Crystal  Space group  Case  Method  Remark  Result  lab value
tetragonal Na2CdSnS4  #82  -  r2SCAN meta-GGA  -  calculated density 3.15 g/cm3; decomposition energy (negative if stable) 27 meV atom⁻¹; atomisation energy per atom 3.24 eV/atom  -
monoclinic Ni2V5S10  #12  -  r2SCAN meta-GGA  -  enthalpy of formation -1.01 eV/atom  -
InAlN2  Pmc21  -  r²SCAN+rVV10  -  enthalpy of formation -0.88 eV/atom  -
cubic Ba2HfTiO6  #225  -  r2SCAN meta-GGA  -  calculated density 7.29 g/cm3; decomposition energy (negative if stable) 5 meV atom⁻¹; atomisation energy per atom 6.74 eV/atom  -
trigonal LiMnTe2  #149  -  r2SCAN meta-GGA  -  calculated density 5.56 g/cm3; decomposition energy (negative if stable) 54 meV atom⁻¹; atomisation energy per atom 3.03 eV/atom; DOS at E_F 0.30 per eV per atom  -
monoclinic SiO2  #9  -  r2SCAN meta-GGA  -  bulk elastic modulus 21 GPa  SiO2 (phase not stated): bulk modulus 37.8 GPa (298 K, crystalline, molar volume 22.69 cm3)
monoclinic Tl2Au2ThTe4  #12  -  r²SCAN+rVV10  -  enthalpy of formation -0.63 eV/atom  -
Ba(OH)2·H2O  Pm  -  r²SCAN+rVV10, harmonic  -  lowest Γ-point optical phonon frequency (r2SCAN, negative if imaginary) 98 cm⁻¹; highest zone-centre mode frequency from r²SCAN, neglecting LO–TO splitting 3804 cm⁻¹; DFT (r2SCAN) frequency of the lowest-lying period-doubling lattice mode (imaginary taken as negative) 34 cm⁻¹; phonon ω_min (r2SCAN, negative if imaginary, else 0) 0 cm⁻¹; phonon cutoff frequency from r2SCAN 3807 cm⁻¹; ⟨ω_ph⟩ (r2SCAN) 953 cm⁻¹  -
orthorhombic Na2CoO3  #36  -  r²SCAN+rVV10  -  computed smallest direct gap 1.15 eV  -
Na2RuIrO6  P-1  -  r²SCAN+rVV10  -  calculated density 5.93 g/cm3; atomisation energy per atom 4.68 eV/atom  -
trigonal CoU2O6  #150  -  HSE06 hybrid DFT  -  computed electronic band gap 3.60 eV  -
tetragonal Li2Cu2O3  #123  -  r2SCAN meta-GGA  -  largest local moment 0.43 μ_B; μ_0M_s 0.00 T; Fermi-level spin polarization magnitude 0.0 %; energy of the lowest non-ferromagnetic order relative to the ferromagnetic state -28 meV per magnetic atom  -
cubic Li3Ni4Al9  #221  -  GGA-PBE  -  magnetization M 0.00 μ_B/atom  -
tetragonal YNiSb2  #129  -  r2SCAN meta-GGA  -  computed electronic band gap 0.00 eV  -
rhombohedral HoHfTa3C5  #160  -  GGA-PBE  4f levels left out  computed electronic band gap 0.00 eV  -
cubic Lu10Mn13C18  #217  -  r2SCAN meta-GGA  the magnetic order is undecided  largest local moment 4.09 μ_B; μ_0M_s 0.11 T; Fermi-level spin polarization magnitude 44 %; energy of the lowest non-ferromagnetic order relative to the ferromagnetic state -95 meV per magnetic atom  -
trigonal Zn2Sn2AsP3  #156  -  r2SCAN meta-GGA  -  magnetization M 0.00 μ_B/atom  -
tetragonal CsSrSb  #129  -  r²SCAN+rVV10  -  enthalpy of formation -1.00 eV/atom  -
cubic Sc4Pd3Sb4  #215  -  GGA-PBE  -  magnetization M 0.00 μ_B/atom  -
trigonal Hg3SnSe2F6  #164  -  HSE06 hybrid DFT  -  computed electronic band gap 3.50 eV  -
YAl2  Fd-3m  -  r2SCAN meta-GGA  -  enthalpy of formation -0.58 eV/atom  formation enthalpy -160 kJ/mol, or -0.554 eV per atom (give or take 0.026, at 298 K, by high-temperature Calvet calorimetry)
Li3P7  R3c  -  r2SCAN meta-GGA  -  calculated density 1.68 g/cm3; decomposition energy (negative if stable) 43 meV atom⁻¹; atomisation energy per atom 3.24 eV/atom  -
tetragonal TiOF  #109  -  r2SCAN meta-GGA  -  enthalpy of formation -3.25 eV/atom  -
tetragonal Cr2CoH5  #107  -  a test of r²SCAN's magnetic order (no splitting calculated)  -  HSE06 mean altermagnetic band splitting 0.000 eV  -
monoclinic KCrBr3  #14  -  r2SCAN meta-GGA  -  calculated density 3.76 g/cm3; decomposition energy (negative if stable) -13 meV atom⁻¹; atomisation energy per atom 3.08 eV/atom  -
Mn5F12  R-3  -  r²SCAN+U  the magnetic order is undecided  largest local moment 4.25 μ_B; μ_0M_s 0.16 T; energy of the lowest non-ferromagnetic order relative to the ferromagnetic state -6 meV per magnetic atom  -
orthorhombic SrCuNpN3  #63  -  r2SCAN meta-GGA  -  enthalpy of formation -0.96 eV/atom  -
monoclinic Cs2SrMgBi2  #11  -  r²SCAN+rVV10  -  volume 43.2 Å3/atom  -
triclinic AgMoO2F4  #2  -  HSE06 hybrid DFT  -  computed electronic band gap 2.53 eV  -
tetragonal Tb3Mg11Ru2  #123  -  r2SCAN meta-GGA  -  volume 22.6 Å3/atom  -
triclinic MgSO3·5H2O  #1  no spin  r²SCAN+rVV10  -  volume 8.2 Å3/atom  -
orthorhombic NaCaSb  #62  -  r2SCAN meta-GGA  -  enthalpy of formation -0.96 eV/atom  -